First-principles data

orthorhombic BaPd₂O₃ (space group Cmmm) by DFT (PBEsol) -> formation enthalpy -1.19 eV atom⁻¹
tetragonal aluminium arsenide (space group I4/mmm) by r2SCAN meta-GGA -> electronic DOS in a window of about ±0.4 eV centered on the Fermi energy 0.308 states/eV per atom
tetragonal SrCaFe₂O₄ (space group I4/mmm) by AM05 -> magnetic moment per atom 0.80 μ_B/atom
Mn4VFeSn2N2 (space group I4/mmm), on the lattice of Mn4VFeGe2N2 by DFT (PBEsol) (remark: doubtful) -> ⟨d_NN⟩ 2.021 Å, ⟨d⟩ from the Sn site to its 8 NNs 2.649 Å
trigonal HfTi₃Sn₂ (space group P3m1) by PET-MAD-S 1.6 (machine-learned potential) -> S-wave velocity of the polycrystalline material 2.652 km s⁻¹, elastic Debye temperature θ_D 330.1 K
tetragonal Ca₃In₂O₆ (space group I4/mmm), at 12 gigapascals by DFT (PBEsol) -> mean atomic volume 13.2 Å³/atom
tetragonal RbKBrI (space group P4/mmm), +1.6% (110) biaxial strain by DFT (PBEsol) -> out-of-plane strain normal to (110) -0.373 %
monoclinic Pt₃TiTeSe₇ (space group Cm), -0.8% (001) biaxial strain by DFT-LDA -> electronic DOS in a window of about ±0.4 eV centered on the Fermi energy 0.280 states/eV per atom
anti-K2NiF4-type Ca₄Bi₂O, +1.5% (100) biaxial strain by DFT (PBEsol) -> calculated bandgap 0.67 eV
CdI2-type hafnium(IV) telluride, +1.6% strain along [11-20], no Poisson relaxation by r2SCAN+rVV10 -> electronic DOS in a window of about ±0.2 eV centered on the Fermi energy 0.143 states/eV per atom
cubic CoRu₂Sb (space group Fm-3m), +2% (111) biaxial strain by DFT (PBEsol) -> electronic DOS in a window of about ±0.2 eV centered on the Fermi energy 1.053 states/eV per atom, average electron speed at the Fermi level 2.108 10⁵ m/s, spin polarisation in the vicinity of the Fermi level -42.40 %, highest spin magnetic moment among all atomic sites 1.813 μ_B, magnetocrystalline anisotropy energy (positive for an easy axis) -0.030 meV per atom, MAE per unit volume (positive for easy-axis anisotropy) -0.329 MJ/m³
orthorhombic ZnGa₂Po₄ (space group Fmm2) by PET-MAD-S 1.6 (machine-learned potential) -> energy per atom referenced to the I-4 atomic arrangement 2.235 meV per atom
rhombohedral Nb₆Ti₇ (space group R-3m) by HSE06 hybrid DFT (remark: doubtful: it relaxed to a cell whose proportions differ from the given one's by over 8%) -> calculated bandgap 0.00 eV
monoclinic Nb₅Pt (space group C2/m) by WC (remark: doubtful: it includes the strain energy of another functional's geometry) -> formation enthalpy -0.25 eV atom⁻¹
monoclinic MgHgZn₈Se₆Te₄ (space group C2) by HSE06 hybrid DFT -> ⟨d⟩ from the Mg site to its 4 NNs 2.659 Å
CdI2-type hafnium(IV) sulfide, +1% axial strain in the [0001] direction by TASK -> calculated bandgap 2.08 eV; vs expt.: unstrained HfS2 (1T layered, P-3m1): band gap 2.0 eV
hexagonal yttrium monotelluride (space group P6₃/mmc) by DFT (PBEsol) (remark: doubtful) -> electronic DOS in a window of about ±0.2 eV centered on the Fermi energy 0.421 states/eV per atom
Na2AlH5 (space group P4/mmm), +1.2% biaxial strain in the (110) plane by DFT-LDA -> energy at which optical absorption first reaches 10 per micrometre 4.631 eV, power reflection coefficient at 589 nm 10.56 %, n at 589 nm 1.963, extinction coefficient at 589 nm 0.002, n at 193 nm 2.311, extinction coefficient at 193 nm 1.744
K3SbO4 (space group P-43n), -4.5% biaxial strain in the (001) plane by SCAN (remark: doubtful) -> reciprocal of the direction-averaged inverse hole effective mass 4.558 m_0
trigonal InAl₂NAs₂ (space group P3m1) by r2SCAN meta-GGA -> theoretical density 4.597 g/cm3, ⟨d_NN⟩ 2.260 Å, a 3.799 Å, length of lattice vector c 19.23 Å, average distance from the Al site to its first coordination shell 2.288 Å
monoclinic BeAs₂ (space group P2₁/c), at 5 gigapascals by HSE06 hybrid DFT -> mean atomic volume 18.0 Å³/atom
monoclinic TlAuCdS₂ (space group P2/c) by r2SCAN meta-GGA (remark: without LO-TO splitting) -> highest-frequency Γ mode without LO–TO splitting 329 cm^-1
tetragonal LaRuCrSi₂ (space group I-4m2) by DFT (PBEsol) -> S-wave velocity of the polycrystalline material 3.110 km s⁻¹, elastic Debye temperature θ_D 399.0 K
monoclinic SbSc₃Se₆ (space group P2₁/m) by PET-OMat-S+D3(BJ) (machine-learned potential) -> mean atomic volume 23.1 Å³/atom